Computed values

DFT (PBEsol) predicts that orthorhombic lead zirconium titanium oxide Pb5Zr2Ti3O15 (Pmm2) has an E_form of -2.42 eV/atom. r2SCAN meta-GGA gives NaCaBe2(BO3)2F (Cc) an E_form of -2.94 eV/atom. r²SCAN+rVV10 predicts that MgHgCd2S4 (I-42m) has an E_form of -0.85 eV/atom. r²SCAN+rVV10 predicts that triclinic SbI3Br2Cl6 (P-1) has an E_form of -0.53 eV/atom. r²SCAN+rVV10 predicts that cubic strontium indium oxide SrIn2O4 (Fd-3m) has an E_form of -2.23 eV/atom. As measured, Sb2Se3 (Pnma) has a formation enthalpy of -127.9 kJ/mol, or -0.2651 eV/atom (powder, 298.15 K, direct-synthesis block calorimetry). r²SCAN+rVV10 predicts that orthorhombic Sb2Se3 has an E_form of -0.29 eV/atom. r2SCAN meta-GGA gives orthorhombic yttrium gold sulfide Y2AuS (Cmcm) an E_form of -1.60 eV/atom. r2SCAN meta-GGA gives orthorhombic HfP2S6 (Fdd2) an E_form of -0.80 eV/atom. r²SCAN+U predicts that orthorhombic BiMn2O6As (Pnma) has an E_form of -1.75 eV/atom. r2SCAN meta-GGA predicts that triclinic CsCa(N3)3·H2O (P-1) has an E_form of -0.38 eV/atom. r2SCAN meta-GGA predicts that RhRuO4 (Cmmm) has an E_form of -1.10 eV/atom. r2SCAN meta-GGA predicts that orthorhombic Lu-Al compound LuAl (Pbcm) has an E_form of -0.44 eV/atom. r2SCAN meta-GGA gives monoclinic Sr-Ni-Pd-Bi compound SrNiPdBi2 (P2_1/m) an E_form of -0.49 eV/atom. r2SCAN meta-GGA predicts that D03 GaFe3 has an E_form of -0.06 eV/atom. r²SCAN+U predicts that orthorhombic sodium manganese vanadium oxide NaMnVO4 (Pnma) has an E_form of -2.33 eV/atom. r2SCAN meta-GGA gives Ti2NbC3 (P-3m1) an E_form of -0.89 eV/atom. r2SCAN meta-GGA gives tetragonal Ta-Nb-Ru compound Ta4Nb4Ru (I4/mmm) an E_form of -0.17 eV/atom. r²SCAN+rVV10 predicts that sulvanite NbCu3Te4 (P-43m) has an E_form of -0.33 eV/atom. r2SCAN meta-GGA predicts that FeNi2B (Pnma) has an E_form of -0.20 eV/atom. r²SCAN+rVV10 predicts that tetragonal rubidium sodium zinc oxide Rb2Na4Zn2O5 (P4_2/mnm) (spin-restricted) has an E_form of -1.48 eV/atom. r2SCAN meta-GGA predicts that cubic potassium lithium gallium fluoride K2LiGaF6 (Fm-3m) has an E_form of -3.12 eV/atom. r²SCAN+U gives monoclinic lanthanum nickel oxide La2Ni2O5 (C2/c) an E_form of -2.55 eV/atom. r2SCAN meta-GGA gives Pt5InSi (P4/mmm) an E_form of -0.60 eV/atom. r2SCAN meta-GGA predicts that tetragonal calcium platinum germanide CaPt4Ge2 (P4_2/mnm) has an E_form of -0.73 eV/atom.